First-principles data

SrSi4As2 (Cmmm); r²SCAN; energy of formation: -0.4 eV/atom
NiCu4S4 (I4/m); r²SCAN; energy of formation: -0.3 eV/atom
Sm2Mo2O7 (Fd-3m); r²SCAN; energy of formation: -2.9 eV/atom
CuLiO (Cmme); r²SCAN; energy of formation: -1.3 eV/atom; vs expt.: CuLiO (I4/mmm): formation enthalpy -391.9 kJ/mol, or -1.354 eV/atom (powder, 298 K, oxide melt drop solution calorimetry)
CoFeHf (Imma); r²SCAN; energy of formation: -0.3 eV/atom
BaV2O6H (P1); r2SCAN+U; energy of formation: -2.5 eV/atom
PbTa2O5F2 (Fmm2); r2SCAN+rVV10; energy of formation: -2.9 eV/atom
Fe3CuO5F (Pc); r²SCAN; energy of formation: -1.6 eV/atom
Pb4Hg3Pd3 (Im-3m); r²SCAN; energy of formation: -0.2 eV/atom
Ni2SiP3 (P21); r²SCAN; energy of formation: -0.3 eV/atom
Sn2Li7 (P-3m1); r²SCAN; energy of formation: -0.4 eV/atom; vs expt.: Sn2Li7 (Cmmm): formation enthalpy -360.9 kJ/mol (powder, calorimetry)
MgP4 (P21/c); r²SCAN; energy of formation: -0.4 eV/atom
CuLi5S3 (Imm2); HSE06; energy of formation: -1.3 eV/atom
FeCoNiGe (Pmn21); r²SCAN; energy of formation: -0.1 eV/atom
La4Be2Sb5As3 (Pmm2); r2SCAN+rVV10; energy of formation: -1.0 eV/atom
TlAg5Se3 (P4/nbm); PBE; energy of formation: -0.1 eV/atom
FeCuSe2 (P-42m); r²SCAN; energy of formation: -0.4 eV/atom
ZrRbCsF6 (P3m1); r²SCAN; energy of formation: -3.7 eV/atom
NiAgCl4 (P2/m); r2SCAN+U; energy of formation: -0.7 eV/atom
Os3Ta (Pm-3m); PBE; energy of formation: -0.1 eV/atom
IrVB (Pnma); r²SCAN; energy of formation: -0.5 eV/atom
La2B3C5 (Amm2); PBE; energy of formation: -0.3 eV/atom
BeCaH4 (I41/amd); r²SCAN; energy of formation: -0.4 eV/atom
Ir4HfLu3 (Im-3m); PBE; energy of formation: -0.9 eV/atom